Simulation summary

formula; space group; case; functional; remark; result; observed
triclinic ordered Sn₀.₇₅Ge₀.₂₅HPO₃; P1; -; r2SCAN; -; mean atomic volume 16.1 Å³/atom; -
LiTa6Nb12C15S6; P31m; -; r2SCAN; -; "flatness of the Wulff construction 6.96; fraction of the Wulff shape covered by the predominant {hkl} family 79 %; energy of formation for a particle 5 nanometres in size -0.728 eV per atom"; -
AuAlS2; P63/mmc; -; r2SCAN; -; "ρ 6.17 g/cm3; atomisation energy per atom 4.09 eV per atom"; -
trigonal Hf1 Mg1 Ti2; P3̄m1; -; r2SCAN; -; net magnetization 0.00 μB/atom; -
monoclinic O20 Sr5 Ta6; Cm; -; HSE06; -; theoretical VBM–CBM gap 3.92 eV; -
monoclinic F7 Ga1 Zr1; P2₁/c; -; r2SCAN; -; heat of formation -3.53 eV per atom; -
trigonal C2 Sn2 Ta1 V2; P3̄m1; -; PBEsol, for its lowest face; -; "surface energy 0.39 J m-2; work function Φ 4.91 eV"; -
tetragonal As2 B1 In1; I4̄2d; (211) surface plane; r²SCAN+rVV10; -; γ_surf 0.97 J m-2; -
orthorhombic Bi1 La3 Ni1; Pnma; -; r2SCAN; the magnetic order is undecided; net magnetization 0.19 μB/atom; -
triclinic Ge6 Sb1 Sc3 Te12; P1̄; (010) surface plane; r²SCAN+rVV10; -; γ_surf 0.35 J m-2; -
hexagonal In1 Te1; P6₃/mmc; -; r2SCAN; -; heat of formation -0.48 eV per atom; In1 Te1 (I4/mcm): formation enthalpy = -71.2 kJ/mol (298.15 K, direct synthesis in a calorimetric bomb)
Ti3TaC4; Pm-3m; -; r2SCAN; -; bulk elastic modulus 286 GPa; -
tetragonal N1 Nb1 O1; P4/mmm; -; r²SCAN+rVV10; -; mean atomic volume 11.7 Å³/atom; N1 Nb1 O1 (P21/c): volume = 10.65 Å³/atom (diffraction)
tetragonal O6 Sb1 Ti1 V1; P4̄2₁m; -; r²SCAN+U; -; theoretical VBM–CBM gap 0.94 eV; -
cubic As12 Os4 Pr1; Im3̄; -; r2SCAN; -; mean atomic volume 18.5 Å³/atom; -
LuRh; Pm-3m; -; r2SCAN; -; bulk elastic modulus 135 GPa; -
orthorhombic Al1 As1 Cs2 Li1 P1; Pbam; -; r²SCAN+rVV10; -; theoretical Eg (direct) 1.87 eV; -
monoclinic K2 Te3 Y1; P2/m; -; r2SCAN; -; bulk elastic modulus 23 GPa; -
trigonal Ni3 Pd3 Ti2; P3m1; -; r2SCAN; -; "ρ 9.30 g/cm3; atomisation energy per atom 4.96 eV per atom; DOS at the Fermi level 0.235 per eV per atom"; -
tetragonal Cu2 Hf1 Rb2 Se4; P4₂/mcm; point defect Hᵢ; r²SCAN, against HSE06's band edges; -; "EA − EV 1.41 eV; depth ΔE of the deepest defect level from the closer of Ec and Ev 1.40 eV"; -
RbGe4Nb16Te16; C2/m; -; r²SCAN+rVV10; -; mean atomic volume 27.3 Å³/atom; -
monoclinic Ag1 Ga1 O1 S1; P2₁/c; -; HSE06; -; theoretical VBM–CBM gap 1.81 eV; -
tetragonal Al3 Mo23 Rh4; P4/mmm; -; r2SCAN; -; "G 113 GPa; elastic modulus (E) 295 GPa"; -
orthorhombic Ag1 P1 S1; Pnma; -; r2SCAN; -; "G 19 GPa; elastic modulus (E) 51 GPa"; -
rhombohedral ordered In₀.₅Ga₀.₂₅Al₀.₂₅As; R3m; -; r²SCAN+rVV10; -; heat of formation -0.41 eV per atom; -
orthorhombic Ir3 Li3 Os5 Si8 Ti3 W5; Amm2; (011) surface plane; r2SCAN; -; γ_surf 2.37 J m-2; -
hexagonal As1 Ca2 Pt1 Te1; P6₃/mmc; -; r2SCAN; -; mean atomic volume 25.4 Å³/atom; -
Zn2TeS; Cm; -; a search for surface states (r²SCAN); may differ on a face or cut of like energy; "theoretical extension of empty surface states into the gap from the conduction band edge 0.00 eV; theoretical extent of occupied surface states into the band gap 0.00 eV; theoretical total extent of surface states into the band gap 0.00 eV"; -
tetragonal Cs1 Cu1 Te1; P4/nmm; (001) surface plane; r²SCAN+rVV10; -; "ionization potential (semilocal DFT) 1.21 eV; electron affinity χ from a semilocal functional 0.81 eV"; -
Cu5SbSiS7; P1; -; HSE06; -; theoretical VBM–CBM gap 0.57 eV; -
orthorhombic Cu1 Li3 O2; Ibam; -; the study of doping limits (r²SCAN, against HSE06's band edges); -; "p-type pinning level E_pin − E_VBM -1.81 eV; upper limit of the Fermi level under n-type doping, measured down from the CBM 2.39 eV"; -
triclinic Cu1 Na3 Nb2 O12 Sb2; P1̄; -; r2SCAN; -; "ρ 4.72 g/cm3; energy above the lowest-energy combination of other phases 30 meV atom⁻¹; atomisation energy per atom 5.06 eV per atom"; -